DFT results

[r2SCAN+rVV10] K2Hg2NiBr8 in No. 12: shear modulus = 9 GPa, Young's modulus = 23 GPa
[r²SCAN] HoRh6Sb4 in No. 187: shear modulus = 48 GPa, Young's modulus = 131 GPa
[r²SCAN] ordered Rb0.5K0.5Cl in No. 166: shear modulus = 9 GPa, Young's modulus = 24 GPa; vs experiment: Rb0.5K0.5Cl (alloy, rock salt, Fm-3m): shear modulus = 8.34 GPa (300 K, Hill average from single-crystal constants, resonance)
[r²SCAN] TmPt2B in P6222: shear modulus = 56 GPa, Young's modulus = 153 GPa
[r²SCAN] FeCo4Ga5 in No. 123: shear modulus = 87 GPa, Young's modulus = 221 GPa
[r²SCAN] AgSbTe in Pnma: shear modulus = 11 GPa, Young's modulus = 29 GPa
[r2SCAN+U] Mg24Ni7CoO32 in No. 221: shear modulus = 129 GPa, Young's modulus = 311 GPa
[r²SCAN] MgNb8O14 in No. 55: shear modulus = 90 GPa, Young's modulus = 231 GPa
[r²SCAN] BaMgO2 in P4/mmm: shear modulus = 51 GPa, Young's modulus = 129 GPa
[r²SCAN] Ca3Ni14Si in No. 65: shear modulus = 71 GPa, Young's modulus = 183 GPa
[r²SCAN] MoRhP in No. 62: shear modulus = 111 GPa, Young's modulus = 290 GPa
[r²SCAN] Mg2ZrTl in No. 123: shear modulus = 46 GPa, Young's modulus = 113 GPa
[r²SCAN] Er2PtS in No. 63: shear modulus = 49 GPa, Young's modulus = 127 GPa
[r²SCAN] VZn2Al in P4/mmm: shear modulus = 87 GPa, Young's modulus = 203 GPa
[r2SCAN+rVV10] Sc2MgO in No. 194: shear modulus = 47 GPa, Young's modulus = 118 GPa
[r2SCAN+U] CrV2O5 in No. 9: shear modulus = 98 GPa, Young's modulus = 256 GPa
[GGA-PBEsol] InSn2Bi in No. 122: shear modulus = 14 GPa, Young's modulus = 37 GPa
[r²SCAN] V4W3Al in No. 160: shear modulus = 89 GPa, Young's modulus = 233 GPa
[r2SCAN+rVV10] CuGa2AsTe2 in No. 119: shear modulus = 33 GPa, Young's modulus = 84 GPa
[r2SCAN+U] BaCo2Nb2O8 in No. 142: shear modulus = 35 GPa, Young's modulus = 91 GPa
[GGA-PBEsol] calcium hexaboride (CaB6) in No. 221: shear modulus = 84 GPa, Young's modulus = 213 GPa; vs experiment: Young's modulus = 451.11 GPa (293 K)
[r2SCAN+rVV10] Ga6SnTe10 in No. 5: shear modulus = 16 GPa, Young's modulus = 39 GPa; vs experiment: Ga6SnTe10 (P3121): Young's modulus = 36.7 GPa (polycrystal, 97% dense, 298 K, ultrasonic)
[r²SCAN] LaPtGa2 in Cmcm: shear modulus = 36 GPa, Young's modulus = 96 GPa
[r2SCAN+U] FeAs3O6 in Cmc21: shear modulus = 9 GPa, Young's modulus = 23 GPa